Simulation summary

Compound; Space group; Case; Functional; Volume [Å³/atom]; experimental value
YLuGe2O7; C2; -; mBEEF; 13.8; -
cubic Na3Sb; Fm-3m; uniaxial [001] strain of -1%; r²SCAN; 25.8; unstrained Na3Sb (P63/mmc): volume 29.48 Å³/atom (diffraction)
Rb3GaF6; P-1; -; PBEsol; 18.1; -
Ag2Ga2SeTe3; C2; -; PBEsol; 28.4; -
18R-ZnS; R3m; -; r²SCAN; 19.6; ZnS (P63mc): volume 19.81 Å³/atom (diffraction)
ZrTaAs2; P-6m2; -; r²SCAN; 19.2; -
open-framework Si (Si24); Cmcm; -; SevenNet-0 (machine-learned potential); 22.0; Si (Fd-3m): volume 20.02 Å³/atom (diffraction)
3R-ZnIn2S4; -; (0001)-plane biaxial strain: +1.5%; r2SCAN+D3(BJ)-ATM; 23.1; unstrained ZnIn2S4 (R3m): volume 22.65 Å³/atom (diffraction)
LaYMn2Co2P4; C222; -; PBEsol; 14.4; -
Nb3WO8; Pm-3m; uniaxial [111] strain of +2.4%; LDA; 9.9; -
LaScNi4In2; P-6m2; -; PET-OMat-S (machine-learned potential); 17.9; -
TiV3; P4/mmm; -; PBEsol; 13.7; -